Computed values

orthorhombic Pb₄OSe₃ (space group Pmmn)
functional: r2SCAN
net magnetic moment μ: 0.00 μ_B/atom

NbN (space group P-62m)
functional: r2SCAN
electrical resistivity due to phonon scattering at 300 K in the direction of highest conductivity, calculated with r²SCAN: 13.70 μΩ·cm
resistivity ratio of the least conductive to the most conductive direction at the r2SCAN level: 1.12
resistivity due to phonon scattering at 77 K, calculated with Ziman's formula: 0.94 μΩ·cm
r2SCAN phonon-limited TCR at 300 K: 0.46 % per K
τ_Drude (300 K, r2SCAN): 37.0 fs
r2SCAN plasma frequency: 3.05 eV
experiment: NbN (Fm-3m): plasma energy 7.17 eV (film, 295 K, Drude-Lorentz fit to published optical spectra)